Calculated properties

Mo1 O6 Te1 (P4/mmm) (6 GPa) was studied in PET-OMAD-S (machine-learned potential), where its atomic volume equals 13.8 Å³ per atom.
Within SevenNet-0 (machine-learned potential), Ge3 N8 Si3 (R-3m) (+1% biaxial strain parallel to (0001)) is found to have an atomic volume of 9.5 Å³ per atom.
Co2 Pd1 Pt1 (C2/m) was studied in SevenNet-0 (machine-learned potential), where its atomic volume equals 13.5 Å³ per atom.
magnesium orthogermanate (Mg2GeO4) (P-3m1) was studied in r2SCAN, where its atomic volume equals 11.0 Å³ per atom. Experimentally, Mg2GeO4 (Fd-3m) has a volume of 10.01 Å³/atom (diffraction).
Within PET-OMAD-S+D3(BJ) (machine-learned potential), Mg1 S2 Se1 Zn2 (P3m1) (-1.5% biaxial strain parallel to (0001)) is found to have an atomic volume of 20.3 Å³ per atom.
high quartz (silicon(IV) oxide) was studied in PBE+D3, where its atomic volume equals 13.9 Å³ per atom. Experimentally, SiO2 (P6222) has a volume of 13.23 Å³/atom (diffraction).
Co2 Cu2 Ni1 (R3m) (-1.5% biaxial strain parallel to (0001)) was studied in MACE-MPA-0 (machine-learned potential), where its atomic volume equals 11.1 Å³ per atom.
nickel trialuminide (NiAl3) (R-3m) (+0.75% uniaxial strain parallel to [0001]) was studied in EAM (force field) (remark: doubtful: it relaxed to a cell whose proportions differ from the given one's by over 8%), where its atomic volume equals 14.2 Å³ per atom.
Fe1 O2 Sr1 (P4/mmm) (alternating spin-up and spin-down (110) planes) was studied in LDA, where its atomic volume equals 12.2 Å³ per atom. When Fe1 O2 Sr1 (P4/mmm) is measured, the volume is 13.84 Å³/atom (diffraction).
Within PBE, cesium hexabromoselenate(IV) (Cs2SeBr6) (Fm-3m) (+0.5% biaxial strain parallel to (001)) is found to have an atomic volume of 35.4 Å³ per atom.
Within PBE, CoCu3 (Pmmm) (+1% biaxial strain in the (001) plane) is found to have an atomic volume of 11.8 Å³ per atom.
Within PBEsol, Co2 Hf1 Si1 (P4/mmm) is found to have an atomic volume of 12.5 Å³ per atom.
alpha-Zr (P63/mmc) was studied in PBEsol, where its atomic volume equals 22.5 Å³ per atom. Experimentally, it has a volume of 23.28 Å³/atom (diffraction).
Al2 Bi1 Sb1 (R3m) was studied in PBE, where its atomic volume equals 31.6 Å³ per atom.
Ge3 Sn1 (P3m1) was studied in PET-MAD-S 1.6 (machine-learned potential), where its atomic volume equals 26.1 Å³ per atom.
NbSnTe4 (P3m1) was studied in rVV10, where its atomic volume equals 31.2 Å³ per atom.
Within GFN1-xTB (tight binding), InGa2N3 (P3m1) (+2.4% uniaxial strain along [1-100]) is found to have an atomic volume of 14.4 Å³ per atom.
Within PET-OMat-S (machine-learned potential), Co3 Pd1 Si8 (Pmmm) is found to have an atomic volume of 13.6 Å³ per atom.
Si5C3 (Pm) was studied in PBEsol, where its atomic volume equals 12.6 Å³ per atom.
GeSi3 (R3m) was studied in PET-OMat-S (machine-learned potential), where its atomic volume equals 21.1 Å³ per atom.
Lu1 N3 Sc2 (Immm) (+1.6% uniaxial strain parallel to [001]) was studied in WC, where its atomic volume equals 12.0 Å³ per atom.
Within PBEsol, C4 Si3 Ti1 (P3m1) (4.5 GPa) is found to have an atomic volume of 10.7 Å³ per atom.
Within PBEsol, Hf1 Mo1 N2 (P-6m2) (+0.75% biaxial strain parallel to (0001)) is found to have an atomic volume of 10.7 Å³ per atom.
Al2 In1 N5 Sc2 (R-3m) was studied in LDA, where its atomic volume equals 10.1 Å³ per atom.